First-principles data

We ran MACE-MPA-0 (machine-learned potential) on rocksalt HfN and found that its incompressibility is 283 GPa. Experimentally, it has a bulk modulus of 260 GPa.
We ran r²SCAN+rVV10 on the (110) surface of Rb₃CrH₆ [Fm3̄m] (6.2 Å thick layer) and found that its ionization energy is 3.4 eV.
We ran PBEsol on v_In[0] (next to 1 In, 2 S and 1 Se) in a sheet of ordered InSe₀.₅S₀.₅ (simulation box of 32 atoms) (remark: doubtful) and found that its workfunction is 6.0 eV.
We ran SCAN on the (100) surface of BaAg₂HfSe₄ [I222] (10.0 Å thick layer) (remark: doubtful: it includes the strain energy of another functional's geometry) and found that its surface energy is 0.4 J m⁻².